Simulation summary

MoSTe, 2D form; HSE06@PBE; calculated smallest direct gap 2.049 eV
SrTiO₃ (space group No. 99); PBEsol (remark: doubtful); mean electron effective mass 0.55 electron masses [expt.: SrTiO3 (Pm-3m): electron mass = 1.8 mₑ (roughly, a density-of-states mass, at light doping, below 9 K, from the electronic specific heat, on Nb-doped single crystals)]
ordered AlAs₀.₇₅Sb₀.₂₅ (space group No. 25); PBEsol (remark: doubtful); hole mass (harmonic mean over directions) 0.358 m_e
ordered Hf₀.₂₅Zr₀.₇₅O₂ (space group No. 166); PBEsol; volume 10.8 Å³ per atom
AlN (space group No. 187); LDA; volume 8.7 Å³ per atom [expt.: AlN (P63mc): volume = 10.43 Å³/atom (diffraction)]
Ge₃As₄ (space group No. 220); rSCAN (remark: doubtful: it includes the strain energy of another functional's geometry); energy relative to the P63/m structure -44.21 meV/atom
Pt₂AgZn (space group No. 123); PBE; density of states within about 0.2 eV of the Fermi level 0.341 states/eV per atom; mean Fermi velocity 9.123 10⁵ m/s; shear modulus (Hill average) 50.00 GPa; Young's modulus (Hill average) 136.1 GPa; elastic constant C11 263.5 GPa; elastic constant C12 93.22 GPa
Mg₅ZnO₆ (space group No. 65), (001) biaxial strain, ε = +1%; PBE; calculated smallest direct gap 3.787 eV
SrPCl (space group I4mm); PET-OMat-S (machine-learned potential); lowest optical phonon at the zone centre (negative if imaginary) -92.73 cm⁻¹
ordered PbS₀.₂Te₀.₈ (space group No. 139); PW91; calculated smallest direct gap 0.490 eV
Ga₃P₂As (space group No. 156); LDA; volume 20.5 Å³ per atom
Ge₂Sb₂S₅ (space group No. 164); MS2; calculated smallest direct gap 0.433 eV